Computed values

As2BeSi (space group Pca21) | HSE06 | calculated least direct gap 1.72 eV
K2O6PaTa (space group Fm-3m) | HSE06 | calculated least direct gap 4.90 eV | calculated band gap with spin-orbit coupling 4.74 eV
GeS2 (space group I213) | HSE06 | calculated least direct gap 3.81 eV
Al2GeO4 (space group Ama2) | HSE06 | calculated least direct gap 5.43 eV | calculated band gap with spin-orbit coupling 5.31 eV
Cs2O3Sn2 (space group R-3m) | HSE06 | calculated least direct gap 1.69 eV | calculated band gap with spin-orbit coupling 1.61 eV
Zn3(AsO4)2 (space group Cmce) | HSE06 | calculated least direct gap 4.04 eV | density 5.48 g/cm³ | energy above competing phases 56 meV/atom; vs lab value: Zn3(AsO4)2 (phase not stated): density 4.913 g/cm³ (288 K)
Ga3Mo2S7 (space group P-6) | HSE06 | calculated least direct gap 2.29 eV
Cl5TlZn2 (space group Fd-3m) | HSE06 | calculated least direct gap 4.96 eV | calculated band gap with spin-orbit coupling 4.75 eV
Al4BiGaO12Sc2 (space group Pmmn), spin-unpolarized | r2SCAN | calculated least direct gap 4.24 eV
MoO5Pb2 (space group Cc) | HSE06+D3 | calculated least direct gap 3.16 eV | calculated band gap with spin-orbit coupling 2.92 eV | density 8.36 g/cm³ | energy above competing phases 69 meV/atom; vs lab value: MoO5Pb2 (C2/m): band gap 4.25 eV (single crystal, optical absorption edge), density 7.1 g/cm³ (single crystal)
BaRuP2O7 (space group P21/c) | HSE06 | calculated least direct gap 3.78 eV
HgS8 (space group C2) | r²SCAN+rVV10 | calculated least direct gap 1.04 eV
γ-In2Se3 | HSE06+D3 | calculated least direct gap 1.97 eV | calculated band gap with spin-orbit coupling 1.88 eV | density 5.62 g/cm³ | energy above competing phases -23 meV/atom; vs lab value: band gap 1.81 eV (γ); In2Se3 (P63/mmc): density 5.67 g/cm³
F2ORb6Se (space group R-3) | HSE06 | calculated least direct gap 2.03 eV
Hg2O4Si (space group Fddd) | HSE06 | calculated least direct gap 2.99 eV
LiYMgBN3 (space group P3m1) | r2SCAN | calculated least direct gap 3.43 eV
CdGeNa2O4 (space group I-42m) | HSE06 | calculated least direct gap 3.88 eV
AsNa2O6Sb (space group R3) | HSE06 | calculated least direct gap 5.04 eV
BiSiTe3 (space group R-3) | HSE06 | calculated least direct gap 1.24 eV | calculated band gap with spin-orbit coupling 0.40 eV; vs lab value: band gap 0.25 eV (infrared absorption edge)
BiFMo2O7 (space group P-1) | r²SCAN+rVV10 | calculated least direct gap 2.17 eV | calculated band gap with spin-orbit coupling 2.00 eV
Al3BC3 (space group P-3c1) | HSE06 | calculated least direct gap 3.14 eV
BN2SbSr3 (space group Pm-3m) | HSE06 | calculated least direct gap 1.61 eV | calculated band gap with spin-orbit coupling 1.45 eV
AcCsS2 (space group P63/mmc) | HSE06 | calculated least direct gap 3.77 eV | calculated band gap with spin-orbit coupling 3.62 eV
MgTi3O7 (space group P-1) | HSE06 | calculated least direct gap 4.38 eV
RbInTe2 (space group C2/c) | HSE06 | calculated least direct gap 2.21 eV | calculated band gap with spin-orbit coupling 1.94 eV
NbV3O10 (space group P-4m2) | r²SCAN+rVV10 | calculated least direct gap 1.51 eV
La2Sn2O7 (space group Fd-3m) | HSE06 | calculated least direct gap 4.40 eV | calculated band gap with spin-orbit coupling 4.38 eV; vs lab value: band gap 4.3 eV (pyrochlore), optical gap 3.93 eV (cubic, hydrothermal powder, 13 nm crystallites, from absorption edge, UV-vis diffuse reflectance)
Sr3LuScO6 (space group C2) | HSE06 | calculated least direct gap 5.41 eV | calculated band gap with spin-orbit coupling 5.18 eV
Cs2PdTe2 (space group Pmmn) | r²SCAN+rVV10 | calculated least direct gap 1.52 eV
Ge2Li2Mg3Se8 (space group P-4) | HSE06 | calculated least direct gap 2.65 eV | calculated band gap with spin-orbit coupling 2.52 eV
Ho2N2Yb (space group P-3m1) | HSE06 (remark: 4f levels left out) | calculated least direct gap 0.64 eV
AcAl2LaO6 (space group Fm-3m) | HSE06 | calculated least direct gap 5.18 eV